Calculated properties

Crystal & Symmetry & Case & observed & Functional & Remark & Result \\
\hline
orthorhombic KAgCuNbSe$_4$ & Ama2 & - & - & HSE06 & - & theoretical band gap 2.17 eV \\
orthorhombic AgInTeSe & I2$_1$2$_1$2$_1$ & - & - & the study of doping limits (r²SCAN+rVV10, against HSE06's band edges) & - & n-type doping limit below the conduction-band bottom 0.04 eV; p-type doping limit above the valence-band top 0.08 eV \\
Ba2HgSe2 & P42/mcm & - & - & HSE06 & - & theoretical least direct gap 1.75 eV; theoretical band gap with spin-orbit coupling 1.56 eV \\
Rb2AgVSe4 & Fddd & (021) surface & - & r²SCAN+rVV10 & - & surface energy 0.06 J/m2 \\
Ru4IrSi5 & R-3m & - & - & r2SCAN & - & shear modulus 106 GPa; Young's modulus 283 GPa \\
monoclinic MgGa$_2$Se$_4$ & P2/m & - & - & rev-vdW-DF2 & - & volume 24.7 Å³/atom \\
monoclinic Rb$_3$Sr$_2$NbO$_6$ & C2/m & - & - & DD-RSH-CAM with spin-orbit coupling & - & theoretical band gap 6.46 eV \\
rhombohedral La$_6$Mg$_{20}$In$_3$ & R$\bar{3}$m & - & - & r2SCAN & - & volume 26.1 Å³/atom \\
Ga3AsTe3 & R3m & - & - & r²SCAN+rVV10 & - & theoretical band gap 1.09 eV \\
hexagonal SrSn$_3$O$_4$ & P$\bar{6}$2c & - & - & r2SCAN & - & shear modulus 23 GPa; Young's modulus 59 GPa \\
trigonal Ba$_2$La$_2$Cu$_5$Au & P$\bar{3}$m1 & compare: mixture & - & RPBE & - & volume in RPBE 28.77 Å³ per atom; formation energy in RPBE -0.287 eV per atom \\
cubic Ca$_3$ZnO & Pm$\bar{3}$m & (100) face & - & r2SCAN & - & surface energy 0.63 J/m2 \\
orthorhombic IrS$_2$ & Pnma & - & - & HSE06 with spin-orbit coupling where it matters, at 300 K & - & density-of-states mass of the holes in HSE06 3.70 mₑ \\
orthorhombic ScHf$_2$NbGe$_8$ & Imm2 & (116) face & - & r2SCAN & on the HfNbGe6 side of (116), with the saddle 0.01 eV below the gas & barrier to splitting gaseous H2 in r2SCAN 0 eV \\
cubic Tl$_3$TaS$_4$ & I$\bar{4}$3m & - & optical gap 2.6 eV (optical transmittance edge), band gap 2.7 eV (optical absorption edge) & HSE06 & - & theoretical least direct gap 3.27 eV; theoretical band gap with spin-orbit coupling 2.68 eV \\
ScB2C & Pbam & - & - & r2SCAN & - & net magnetic moment 0.00 μB/atom \\
monoclinic Tm$_2$Rh$_3$Ge$_5$ & C2/c & - & - & r2SCAN & - & formation energy -0.80 eV/atom \\
cubic Pt$_2$PbSn$_3$ & Pn$\bar{3}$m & - & - & r2SCAN & - & volume 23.4 Å³/atom \\
MoS8 & P-1 & - & - & r²SCAN+D4 & - & formation energy -0.29 eV/atom \\
orthorhombic Mn$_3$AlB$_4$ & Pmmm & - & - & r2SCAN & - & formation energy -0.39 eV/atom \\
BaCa3N2F2 & P2/c & - & - & HSE06 & - & theoretical band gap 2.89 eV \\
trigonal PbInGe$_4$N$_7$ & P31c & (10$\bar{1}$0) face & - & r2SCAN & - & surface energy 1.66 J/m2 \\
K3LuH6 & P21/c & (101) surface & - & HSE06, as a correction to r²SCAN & about 1.2 eV more on a face of like energy & ionisation energy by HSE06 at the most stable face 4.93 eV; electron affinity by HSE06 0.69 eV \\
monoclinic Ni$_3$V$_2$O$_8$ & P2$_1$/c & - & Ni3V2O8 (Cmce): density 4.86 g/cm³ (powder, X-ray density, X-ray and neutron diffraction); Ni3V2O8 (Kagome staircase, Cmce): band gap 2.29 eV (single crystal, 300 K, optical absorption) & HSE06 & - & theoretical least direct gap 4.18 eV; density 4.54 g/cm³; energy above competing phases 45 meV/atom \\
Li7TlAg32F40 & P1 & - & - & r2SCAN & - & volume 13.2 Å³/atom \\
monoclinic NiTi(PO$_4$)$_2$ & P2$_1$/c & - & - & r²SCAN+U & the magnetic order is undecided & largest atomic moment 1.69 μB; magnetisation 0.00 T; lead of parallel spins over the best other order -2 meV per magnetic atom \\
ZnBeSe2 & Pmc21 & - & - & r2SCAN & - & volume 19.9 Å³/atom \\
monoclinic In$_{16}$Ga$_{15}$Si$_2$P$_{31}$ & Pm & - & - & HSEsol & - & volume 22.4 Å³/atom \\
rhombohedral Li$_2$CaRh$_2$Ga$_2$ & R$\bar{3}$m & (10$\bar{1}$7) face & - & r²SCAN+rVV10 & - & surface energy 0.87 J/m2 \\
hexagonal ZrF$_2$ & P6$_3$/mmc & - & - & r²SCAN+D4 & - & density 5.16 g/cm³; energy above competing phases 234 meV/atom \\
tetragonal Zr$_3$Ge & P4$_2$/n & O in an interstitial position & - & r2SCAN & - & binding energy of one added O atom 5.10 eV; volume that one added O atom takes up 6.3 Å³; change of the cell's net moment with one O atom added 0.18 μB \\
hexagonal KLa$_2$Te$_3$ & P6$_3$/mmc & - & - & r²SCAN+rVV10 & - & shear modulus 19 GPa; Young's modulus 48 GPa \\